DFT results

Within SevenNet-l3i5 (machine-learned potential), hexagonal Ta<sub>2</sub>AlN<sub>3</sub> (space group P-6m2) (at 4 GPa) is found to have an atomic volume of 10 A^3/atom.

Li2HfTeO6 (space group R3) was studied in DFT-r2SCAN, where its atomic volume equals 11 A^3/atom.

trigonal SnSiGe<sub>2</sub> (space group P3m1) was studied in PET-OMat-S (machine-learned potential), where its atomic volume equals 26 A^3/atom.

Within DFT-r2SCAN, trigonal NbMoN<sub>2</sub> (space group P-3m1) (at 5 GPa) is found to have an atomic volume of 10 A^3/atom.

Within DFT-PBE, monoclinic HfCrO<sub>5</sub> (space group Pm) (remark: doubtful) is found to have an atomic volume of 13 A^3/atom.

Ge2SbScTe5 (space group P3m1) was studied in rVV10, where its atomic volume equals 30 A^3/atom.

Within PBE+D3(BJ), monoclinic InTe (space group C2/m) is found to have an atomic volume of 31 A^3/atom. Measurements on InTe (Fm-3m) find a volume of 29.22 Å³/atom (diffraction).

orthorhombic Tb<sub>3</sub>Mn<sub>3</sub>Sn<sub>8</sub> (space group Immm) was studied in DFT-PBE, where its atomic volume equals 24 A^3/atom.

Within PET-OMat-S (machine-learned potential), HfTiN2 (space group P4/mmm) (+0.8% uniaxial strain along [110]) is found to have an atomic volume of 11 A^3/atom.

trigonal W<sub>2</sub>Sn<sub>2</sub>S<sub>3</sub>Se<sub>5</sub> (space group P3m1) (at 4 GPa) was studied in PBE+D3(BJ), where its atomic volume equals 20 A^3/atom.

Within DFT-PBE, orthorhombic V<sub>2</sub>IrC<sub>2</sub> (space group Cmcm) is found to have an atomic volume of 10 A^3/atom.

orthorhombic SnSiO<sub>4</sub> (space group Pnc2) was studied in AM05, where its atomic volume equals 10 A^3/atom.

Pt3NiSi4 (space group Pm) (+2% biaxial strain in the (001) plane) was studied in PET-OMAD-S (machine-learned potential), where its atomic volume equals 14 A^3/atom.

monoclinic As<sub>3</sub>Sb (space group Pm) (at 2 GPa) was studied in DFT-r2SCAN, where its atomic volume equals 24 A^3/atom.

Within DFT-PBE, tetragonal Y<sub>3</sub>Ge<sub>6</sub>N<sub>11</sub> (space group P4bm) is found to have an atomic volume of 14 A^3/atom.

TaNb3N4 (space group Pmm2) (+3% uniaxial strain along [010]) was studied in CHGNet 0.3.0+D3(BJ) (machine-learned potential), where its atomic volume equals 11 A^3/atom.

monoclinic Zr<sub>5</sub>CN<sub>4</sub> (space group C2/m) (+1.6% biaxial strain in the (100) plane) was studied in DFT-PBEsol, where its atomic volume equals 12 A^3/atom.

Within DFT-PBE, cubic SnSe<sub>2</sub> (space group Pa-3) is found to have an atomic volume of 26 A^3/atom. When SnSe2 (P-3m1) is measured, the volume is 25.74 Å³/atom (diffraction).

Within CHGNet 0.3.0 (machine-learned potential), AgSn (space group P4/mmm) is found to have an atomic volume of 23 A^3/atom.

Within DFT-PBEsol, monoclinic TaHfW<sub>2</sub>N<sub>4</sub> (space group Cm) is found to have an atomic volume of 11 A^3/atom.

orthorhombic SiGe (space group Imm2) was studied in DFT (LDA), where its atomic volume equals 21 A^3/atom.

Within PBE+U, BaMnFeO4 (space group Cmc21) is found to have an atomic volume of 16 A^3/atom.

Within rev-vdW-DF2, tetragonal BaCuGaP<sub>2</sub> (space group I-4m2) is found to have an atomic volume of 20 A^3/atom.

orthorhombic Cd<sub>2</sub>SeS (space group Pmn2<sub>1</sub>) was studied in MACE-MPA-0 (machine-learned potential), where its atomic volume equals 28 A^3/atom.

Within DFT (LDA), orthorhombic NaSrTa<sub>2</sub>O<sub>6</sub> (space group Cmmm) (+2% biaxial strain in the (001) plane) is found to have an atomic volume of 13 A^3/atom.

Within PET-OMat-S (machine-learned potential), hexagonal Hg<sub>2</sub>AsF (space group P-6m2) (-0.75% biaxial strain in the (0001) plane) is found to have an atomic volume of 24 A^3/atom.

orthorhombic SiSn (space group Pmma) (-0.8% biaxial strain in the (001) plane) was studied in GFN1-xTB (tight binding), where its atomic volume equals 27 A^3/atom.

Sc5AlN6 (space group C2/m) was studied in DFT-PBE, where its atomic volume equals 11 A^3/atom.

Within DFT-PBEsol, InGa2As2Sb (space group Imm2) (+1% biaxial strain in the (001) plane) is found to have an atomic volume of 27 A^3/atom.

KSrHfBiO6 (space group F-43m) (+1.5% biaxial strain in the (001) plane) was studied in DFT-PBEsol, where its atomic volume equals 14 A^3/atom.

tetragonal NaGaSe<sub>2</sub> (space group I4/mcm) was studied in DFT-PBE, where its atomic volume equals 24 A^3/atom.

Within PBE+U, monoclinic Sr<sub>2</sub>VIrO<sub>6</sub> (space group C2/m) is found to have an atomic volume of 12 A^3/atom.